Simulation summary

GGA-PBEsol run on Cu3Au-type Pt₃Sn, -2.25% biaxial strain parallel to (110) finished: softest optical mode frequency at q = 0 (negative if unstable) = 76.49 1/cm
PET-OMat-S (machine-learned potential) run on La₃Ta₂N₃O₄ (space group I4̄m2), -1.5% axial strain in the [110] direction finished: strain energy = 1.381 meV atom⁻¹, applied uniaxial stress (σ > 0 for tension) = -2.034 GPa
PET-OMat-S (machine-learned potential) run on FeCo₂Ni intermetallic (space group P6̄m2) finished: Hill-averaged shear modulus GH = 80.07 GPa, VRH Young's modulus = 203.9 GPa, elastic constant C11 = 301.4 GPa, elastic constant C12 = 145.3 GPa, elastic constant C13 = 61.65 GPa, elastic constant C33 = 239.0 GPa
GGA-PBE run on TaNbCN (space group R3m) (remark: doubtful: it includes the strain energy of another functional's geometry) finished: formation energy per atom = -0.83 eV/atom
GGA-PBE run on Fe₄N (iron nitride) (space group Pm3̄m) finished: net spin moment = 2.02 μ_B/atom [measured: saturation moment per atom 1.77 μB]
SCAN run on ordered MoS₀.₅Se₁.₅ (space group P6̄m2), -0.5% biaxial strain parallel to (0001) finished: me* = 0.64 m0
MACE-MPA-0 (machine-learned potential) run on ordered Hf₀.₂₅Ti₀.₇₅Se₂ (space group I4̄2m) finished: V/N = 22.3 Å^3/atom
r²SCAN+rVV10 run on BiSbSe₂ (space group P3m1) (remark: doubtful: it includes the strain energy of another functional's geometry) finished: formation energy per atom = -0.26 eV/atom
r²SCAN run on ordered Ba₀.₅Sr₀.₅Zr₀.₅Ti₀.₅O₃ (space group Pmm2), +4.5% biaxial (001) strain at constant perpendicular cell length (remark: doubtful) finished: me* = 0.92 m0
GGA-PBEsol run on TiRuIrAl intermetallic (space group P4mm), pressurized to 6 GPa finished: softest optical mode frequency at q = 0 (negative if unstable) = 150.7 1/cm
r²SCAN run on ScCrInC (scandium chromium indium carbide) (space group P6̄m2), lattice parameters set to ScNbInC values finished: mean density of states in a window of roughly ±0.2 eV centred on EF = 0.495 states/eV per atom, near-EF spin polarization = -9.73 %, largest on-site spin moment = 2.580 μB
rigid-ion Morse (force field) run on ordered BaZr₀.₅Ti₀.₅O₃ (space group P4/mmm), uniaxial strain ∥ [100]: +2.4%, transverse dimensions constant finished: strain energy = 7.289 meV atom⁻¹, applied uniaxial stress (σ > 0 for tension) = 6.883 GPa
mBJ run on α-AgSbS2 (space group C2/c), +1.5% uniaxial strain along [001] finished: calculated band gap Eg = 1.71 eV [measured: unstrained AgSbS2 (miargyrite, C2/c): band gap 1.7 eV]
HSE06@PBE run on W3MoS4Se4 (space group Pm), -1.5% uniaxial strain along [010] finished: calculated minimum direct band gap = 1.615 eV
PET-OMat-S (machine-learned potential) run on Cd3Zn3SeTe5 (space group Cm) finished: Hill-averaged shear modulus GH = 16.83 GPa, VRH Young's modulus = 44.09 GPa
PBE+D3(BJ) run on gamma-GaSe (space group R3m), -0.8% biaxial strain in the (0001) plane finished: calculated minimum direct band gap = 0.981 eV [measured: unstrained GaSe (R3m): band gap 2.1 eV (Photoluminescence)]
LDA run on HfTiNbN₃ (hafnium titanium niobium nitride) (space group P3̄m1), +1.5% axial strain in the [0001] direction finished: mean density of states in a window of roughly ±0.4 eV centred on EF = 0.401 states/eV per atom
r²SCAN+D4 run on CuTe₂Br (space group P2₁/c) finished: calculated minimum direct band gap = 0.847 eV [measured: optical gap 1.2 eV (single crystal, 298 K, spectral reflectance)]
LDA run on Sc4InGaN6 (space group C2/m) (remark: doubtful: it includes the strain energy of another functional's geometry) finished: formation energy per atom = -1.61 eV/atom
GGA-PBEsol run on Ba3Ru2O7 (space group I4/mmm), -1% uniaxial strain along [001] finished: mean transverse normal strain = 0.604 %
PET-MAD-S 1.6 (machine-learned potential) run on Nb₅C₂N₃ (space group R3̄m), +1% biaxial strain parallel to (101̄0) finished: V/N = 11.3 Å^3/atom
GGA-PBEsol run on Fe₂CoNiB₄ (iron cobalt nickel boride) (space group Pm) finished: mean density of states in a window of roughly ±0.2 eV centred on EF = 0.516 states/eV per atom, near-EF spin polarization = -60.81 %, largest on-site spin moment = 0.570 μB
r²SCAN run on SnO (tin oxide), 2D sheet finished: length of lattice vector a = 3.327 Å, mean distance to the closest neighbouring atom = 2.113 Å, geometric thickness (center to center of the outermost atoms) = 2.607 Å
MACE-MPA-0 (machine-learned potential) run on GeTe, 2D sheet (remark: doubtful: it relaxed to a cell whose proportions differ from the given one's by over 8%) finished: average in-plane Young's modulus Y2D = 23.30 N/m
GGA-PBEsol run on LiCd5O3F5 (space group R3m), +1% biaxial strain in the (0001) plane, other dimensions held finished: strain energy = 1.368 meV atom⁻¹, mean in-plane normal stress in the tension-positive convention = 1.560 GPa
GGA-PBEsol run on FeCo₃ intermetallic (space group Pmmm), +2% axial strain in the [010] direction finished: mean density of states in a window of roughly ±0.2 eV centred on EF = 1.004 states/eV per atom, avg. Fermi velocity vF = 3.070 10⁵ m/s, near-EF spin polarization = -56.73 %, largest on-site spin moment = 2.442 μB, strain energy = 1.935 meV atom⁻¹, applied uniaxial stress (σ > 0 for tension) = 3.117 GPa
GGA-PBEsol run on Hf₂ZrNbO₈ (hafnium zirconium niobium oxide) (space group Pmm2), +2% biaxial strain parallel to (001) (remark: doubtful: the average over energy may be far from the value at the Fermi level itself, and can even change the other way) finished: mean density of states in a window of roughly ±0.4 eV centred on EF = 0.248 states/eV per atom
SevenNet-l3i5 (machine-learned potential) run on ScLaBiAlO6 (space group R3) finished: V/N = 13.6 Å^3/atom
PET-MAD-S 1.6 (machine-learned potential) run on face-centered cubic Pd finished: isotropic aggregate VP = 4.369 km/s, isotropic aggregate VS = 1.819 km/s, θD from elastic constants = 249.1 K [measured: longitudinal speed of sound 4540 m/s (fcc, 293 K), transverse speed of sound 1.958 km/s (298 K, quasi-isotropic), Debye temperature 275 K]
GGA-PBE run on W₆Co₆B (tungsten cobalt boride) (space group Fd3̄m) finished: largest on-site spin moment = 0.000 μB
TPSS run on GeSi₂ (space group C2/m) finished: V/N = 21.3 Å^3/atom
r²SCAN run on Pb2TiNbO6 (space group Amm2) finished: mean density of states in a window of roughly ±0.2 eV centred on EF = 0.273 states/eV per atom